Relaxed structures from a DFT study of 2H-MoTe2 (P63/mmc) with Se on 2.08% of the Te sites (5.4×10²⁰ cm⁻³); bulk layered crystal, periodic array of neutral dopants, at the undoped r2SCAN+rVV10 lattice

They can include metastable forms, forms that only their symmetry keeps from distorting, and reference structures, such as a clean host or a free molecule. Many lattices were held, and may come from another functional.

A doped cell (24 Mo, 1 Se and 47 Te atoms), relaxed in r2SCAN+rVV10 on the undoped crystal's lattice:
72
Lattice="0 12.2706 0 -10.6266 6.1353 0 0 0 14.1809" pbc="T T T"
Te -3.542 4.086 1.758
Te 0.001 4.09 1.756
Te -8.853 7.152 1.755
Te -5.313 7.154 1.758
Te -1.771 7.154 1.759
Te -7.084 10.222 1.758
Te -3.542 10.221 1.759
Te 0 10.221 1.758
Te -8.855 13.289 1.759
Te -5.313 13.29 1.759
Te -1.774 13.287 1.756
Te -7.085 16.356 1.758
Mo 0 2.041 3.545
Mo -5.313 5.109 3.555
Mo -1.769 5.107 3.555
Mo -7.086 8.176 3.555
Mo -3.542 8.176 3.556
Mo 0 8.176 3.555
Mo -8.856 11.243 3.555
Mo -5.313 11.244 3.555
Mo -1.771 11.245 3.556
Mo -7.084 14.312 3.556
Mo -3.54 14.311 3.556
Mo -8.856 17.381 3.555
Te -1.764 1.022 5.351
Te -3.541 4.085 5.351
Te 0.001 4.078 5.351
Te -8.862 7.158 5.351
Te -5.315 7.154 5.351
Te -1.77 7.152 5.352
Te -7.085 10.22 5.351
Te -3.542 10.222 5.352
Te 0.001 10.223 5.351
Te -8.856 13.287 5.351
Te -5.312 13.289 5.352
Te -7.085 16.358 5.352
Te -3.507 2.043 8.84
Te -8.865 5.144 8.841
Te -5.306 5.112 8.824
Te -1.749 5.088 8.841
Te -7.112 8.179 8.842
Te -3.538 8.182 8.832
Te -8.87 11.223 8.841
Te -5.312 11.247 8.825
Te -1.755 11.278 8.841
Te -10.623 14.32 8.824
Te -7.08 14.317 8.832
Se -10.623 8.182 9.054
Mo -1.719 1.053 10.644
Mo -7.078 4.1 10.622
Mo -3.541 4.092 10.63
Mo -8.901 7.189 10.645
Mo -5.315 7.153 10.623
Mo -1.759 7.157 10.623
Mo -10.623 10.17 10.644
Mo -7.08 10.229 10.631
Mo -3.54 10.235 10.624
Mo -8.86 13.291 10.623
Mo -5.303 13.288 10.623
Mo -10.624 16.36 10.63
Te -3.534 2.044 12.422
Te -8.852 5.119 12.421
Te -5.312 5.115 12.426
Te -1.764 5.111 12.421
Te -7.085 8.18 12.422
Te -3.538 8.181 12.413
Te -8.856 11.247 12.422
Te -5.307 11.251 12.427
Te -1.767 11.254 12.421
Te -10.623 14.314 12.427
Te -7.08 14.318 12.413
Te -10.624 8.182 12.505
